[r2SCAN+rVV10] β-Zr2N2S: V/N = 14.5 Å^3/atom [experimental value: volume = 14.47 Å³/atom (diffraction)]
[r2SCAN+rVV10] rhombohedral Tl2BaSe2 (R-3m): V/N = 33.3 Å^3/atom
[r2SCAN] tetragonal digallium pentatelluride (Ga2Te5) (I4/m): V/N = 32.9 Å^3/atom
[r2SCAN] Ru3Al2Ge4 (Cmcm): V/N = 15.1 Å^3/atom
[r2SCAN] Sc27(CN)N26 (I4mm): V/N = 11.4 Å^3/atom
[r2SCAN] rhombohedral Sr4PdO6 (R-3c): V/N = 14.8 Å^3/atom
[r2SCANh] orthorhombic Cu2BeGeS4 (Pmn2_1), nonmagnetic calculation: V/N = 17.1 Å^3/atom
[r2SCAN] monoclinic Ti5VC3 (C2/m): V/N = 12.9 Å^3/atom